formula	space group	case	method	computed bandgap [eV]	measured
ordered PdTe₀.₅Se₀.₅S	#1	ε_biax = -1% in the (001) plane	DFT-HSE06	1.36	-
Ca₆AlSnO₂	#225	-	SOGGA	0.00	-
Cu₂CdGeSe₄	#39	-	DFT-HSE06	0.67	Cu2CdGeSe4 (α, stannite type, I-42m): band gap = 1.2 eV
C₂₆H₁₈N₄Ni	#36	at a pressure of 4.5 GPa	DFT-HSE06	1.86	-
B1 ZnSe	-	at a pressure of 2 GPa	DFT-r2SCAN	0.00	ZnSe (F-43m) at ambient pressure: band gap = 2.6 eV (300 K)
CrRhF₆	#163	-	DFT-HSE06	3.74	-
perovskite Ti₃AlN	-	under biaxial strain of +3% in the (111) plane, other dimensions fixed	mBJ	0.00	-
HfSiC₂	#160	[0001] axis strained by +2.25%, remaining dimensions unchanged	DFT-r2SCAN	0.87	-
ScGaGe	#63	-	DFT-r2SCAN	0.00	-
Ca₃Au₂Zn₂Sb₄	#164	-	HSE03	0.00	-
Ga3B3N4P2	P3m1	-	DFT (LDA)	0.00	-
epsilon-In₂S₃	-	-	DFT-HSE06	1.48	In2S3 (I41/amd): band gap = 2.12 eV (powder, optical characterisation)
MgNi6As4	P-6m2	-	BEEF-vdW	0.00	-
LiAgAl₂Sn₂Se₈	#44	[001] axis strained by +1.5%, remaining dimensions unchanged	GW (G0W0@PBEsol)	0.56	-
UAg2Si2	I4/mmm	-	DFT-HSE06	0.00	-
β-cristobalite SiO2	I-42d	+1.2% biaxial strain in the (100) plane	DD-r²SCANH	10.47	unstrained SiO2 (amorphous, fused silica): band gap = 8.9 eV